* Ti<sub>3</sub>VC<sub>4</sub> (No. 221): DFT (r2SCAN) bulk modulus B 275 GPa
* KHSe (No. 160): DFT (LDA) harmonic mean of the directional hole effective masses 0.653 m₀, single-crystal elastic constant C11 31.24 GPa, single-crystal elastic constant C12 17.83 GPa, single-crystal elastic constant C13 12.61 GPa, single-crystal elastic constant C33 22.80 GPa
* ordered Al<sub>0.5</sub>In<sub>0.5</sub>GaS<sub>2</sub>Se (No. 1): DFT-PBEsol (remark: doubtful: it relaxed to a cell whose proportions differ from the given one's by over 8%) formation energy per atom -0.69 eV per atom
* InAl3AsSb3 (Cm), +3% biaxial strain in the (001) plane, other dimensions held: DFT (r2SCAN) lowest zone-centre optic mode frequency (negative when imaginary) 47.23 cm-1
* PbLaAgSeTe2 (Cmcm): DFT (r2SCAN) (remark: without LO-TO splitting) ω<sub>max</sub>(Γ) 147 cm-1
* ordered Sn<sub>0.25</sub>Si<sub>0.5</sub>Ge<sub>0.25</sub> (No. 8): hybrid DFT (HSE06) energy of mixing ΔE<sub>mix</sub> (reference states: SnSi<sub>3</sub> and SnGe<sub>3</sub>, both in space group Cm) 10.03 meV per atom
* Sc2InSe (R-3m): r2SCAN+SOC electronic density of states near the Fermi level (within about 0.2 eV) 0.531 states/eV per atom, ⟨v<sub>F</sub>⟩ 4.045 10⁵ m/s
* RbCu<sub>3</sub>TeSe (No. 156): DFT-PBEsol harmonic mean of the directional hole effective masses 0.462 m₀, Voigt–Reuss–Hill shear modulus 9.87 GPa, Young's modulus (Voigt–Reuss–Hill average) 25.08 GPa, single-crystal elastic constant C11 38.51 GPa, single-crystal elastic constant C12 11.61 GPa
* YNb<sub>2</sub>B<sub>6</sub> (No. 191): DFT (r2SCAN) electrical resistivity at 300 K 11.4 micro-ohm cm
* ordered Sr<sub>0.5</sub>Ca<sub>0.5</sub>BiO<sub>3</sub> (No. 146): AM05 effective mass of electrons 1.85 m₀
* LiCo<sub>2</sub>P<sub>2</sub> (No. 139): DFT (LDA) V/N 11.9 Å³ per atom
* Na<sub>2</sub>TlInI<sub>4</sub> (No. 10): DFT (r2SCAN) (remark: doubtful) effective mass of electrons 0.50 m₀
* NbWTiC<sub>3</sub> (No. 156): WC (remark: doubtful: it includes the strain energy of another functional's geometry) formation energy per atom 0.07 eV per atom
* Zn<sub>2</sub>HgAsI<sub>3</sub> (No. 6): hybrid DFT (HSE06) V/N 35.5 Å³ per atom
* HfZn3 (Pm-3m): DFT (r2SCAN) V/N 16.0 Å³ per atom
* ZrPtS<sub>3</sub>Te (No. 156): r2SCAN+rVV10 formation energy per atom -0.95 eV per atom
* WPd<sub>2</sub>Ag (No. 123), +0.75% (001) biaxial strain: hybrid DFT (HSE06) lowest zone-centre optic mode frequency (negative when imaginary) 90.09 cm-1
* rock-salt InSe (No. 225), +0.75% (001) biaxial strain: optB88-vdW electronic density of states near the Fermi level (within about 0.2 eV) 0.535 states/eV per atom, ⟨v<sub>F</sub>⟩ 7.793 10⁵ m/s
* NaIrS<sub>2</sub> (No. 166): hybrid DFT (HSE06) computed VBM–CBM gap 2.15 eV
* IrPtAl<sub>4</sub> (No. 12): DFT (r2SCAN) electronic density of states near the Fermi level (within about 0.2 eV) 0.240 states/eV per atom, orientationally averaged unscreened plasma frequency 4.255 eV, (ρλ)_avg over directions 20.09 10⁻¹⁶ Ω m²
* Pd2Au (Immm): DFT (r2SCAN) cell parameter a 2.814 Å, unit cell dimension b 3.976 Å, cell length c 8.450 Å, ρ 14.39 g cm⁻³, mean NN distance 2.806 Å
* CeSnO4 (P4/mmm), -1.5% biaxial strain in the (001) plane: DFT-PBEsol lowest zone-centre optic mode frequency (negative when imaginary) -250.7 cm-1
* ordered CdSe<sub>0.6</sub>Te<sub>0.4</sub> (No. 160): DFT (LDA) computed VBM–CBM gap 0.00 eV; vs experiment: CdSe0.6Te0.4 (hexagonal, P63mc): band gap 1.55 eV (film, optical absorption)
* L12-ordered Au<sub>3</sub>Cu: DFT (r2SCAN) ⟨v<sub>F</sub>⟩ 8.980 10⁵ m/s